{"compound": "Bi3CoLa2Rh4", "space_group": "P-4m2, No. 115", "method": "N12", "V/N [Å^3/atom]": 21.4}
{"compound": "Ba4Pt", "space_group": "Pm-3m", "method": "hybrid DFT (HSE06)", "V/N [Å^3/atom]": 52.8}
{"compound": "Co4Nb3Ru5", "space_group": "Pmmm, No. 47", "method": "DFT (PBEsol)", "V/N [Å^3/atom]": 13.1}
{"compound": "PbY2Zn2", "space_group": "P4/mbm, No. 127", "method": "hybrid DFT (HSE06)", "V/N [Å^3/atom]": 23.5}
{"compound": "BaCu2O2", "space_group": "I41/amd, No. 141", "measured": "volume = 16.48 Å³/atom (diffraction)", "method": "DFT (PBEsol)", "V/N [Å^3/atom]": 16.0}
{"compound": "As6Ga2InSb3", "space_group": "P3m1, No. 156", "method": "DFT (r2SCAN)", "V/N [Å^3/atom]": 29.7}
{"compound": "Zr8Cu2AsP", "space_group": "P4/m", "system": "at 10 GPa", "method": "DFT (PBEsol)", "V/N [Å^3/atom]": 17.4}
{"compound": "O4SiZn2 phase II", "system": "at 2.5 GPa", "measured": "O4SiZn2 (R-3) at ambient pressure: volume = 12.52 Å³/atom (diffraction)", "method": "DFT (r2SCAN)", "V/N [Å^3/atom]": 11.2}
{"compound": "Ag2Sb2SeS5", "space_group": "Cm", "method": "DFT (PBEsol)", "V/N [Å^3/atom]": 24.0}
{"compound": "Al2CoFeIr2Zr2", "space_group": "P-4m2, No. 115", "system": "ε_[001] = +1%, uniaxial", "method": "DFT (PBEsol)", "V/N [Å^3/atom]": 14.7}
{"compound": "Ti2NbMoS8", "space_group": "Pmm2", "system": "-2% uniaxial strain along [100]", "method": "rev-vdW-DF2", "V/N [Å^3/atom]": 18.5}
{"compound": "La2O7Zr2 pyrochlore", "system": "+1% equibiaxial strain in (001)", "measured": "unstrained La2O7Zr2 (Fd-3m): volume = 14.26 Å³/atom (diffraction)", "method": "CHGNet 0.3.0 (machine-learned potential)", "V/N [Å^3/atom]": 14.9}
{"compound": "HfPdSb", "space_group": "P-62m, No. 189", "system": "-0.5% equibiaxial strain in (0001)", "method": "CHGNet 0.3.0 (machine-learned potential)", "V/N [Å^3/atom]": 19.5}
{"compound": "C7H3ClN2O2", "space_group": "P-1, No. 2", "system": "+2.25% equibiaxial strain in (001)", "measured": "unstrained C7H3ClN2O2 (P-1): volume = 12.91 Å³/atom (294 K, diffraction)", "method": "rVV10", "V/N [Å^3/atom]": 12.5}
{"compound": "CoGe2Ir3", "space_group": "P-6m2, No. 187", "method": "DFT (PBEsol)", "V/N [Å^3/atom]": 13.6}
{"compound": "Ra2SrAl2As4", "space_group": "C2/m", "method": "PET-MAD-S 1.6 (machine-learned potential)", "V/N [Å^3/atom]": 30.0}
{"compound": "Nb4FeIr3", "space_group": "I4/mmm", "method": "DFT (r2SCAN)", "V/N [Å^3/atom]": 15.5}
{"compound": "NbAl8", "space_group": "I4/mmm", "method": "rev-vdW-DF2", "V/N [Å^3/atom]": 16.5}
{"compound": "Ba2HgO4Zn", "space_group": "P2/m, No. 10", "method": "DFT (r2SCAN)", "V/N [Å^3/atom]": 23.4}
{"compound": "CKNO", "space_group": "R3m, No. 160", "method": "PET-MAD-S 1.6 (machine-learned potential)", "V/N [Å^3/atom]": 19.9}
{"compound": "Co2P", "space_group": "I4/mmm, No. 139", "measured": "Co2P (Pnma): volume = 10.92 Å³/atom (diffraction)", "method": "HSEsol", "V/N [Å^3/atom]": 10.6}
{"compound": "Co2MoPt", "space_group": "I4/mmm, No. 139", "system": "at 5 GPa", "method": "DFT (PBEsol)", "V/N [Å^3/atom]": 12.4}
{"compound": "HfZrTiO6", "space_group": "I4mm", "method": "DFT (r2SCAN)", "V/N [Å^3/atom]": 10.3}
{"compound": "simple cubic As", "measured": "As (R-3m): volume = 21.33 Å³/atom (78 K, diffraction)", "method": "r2SCAN+D3(BJ)", "remark": "doubtful: two programs disagree under rev-vdW-DF2", "V/N [Å^3/atom]": 19.7}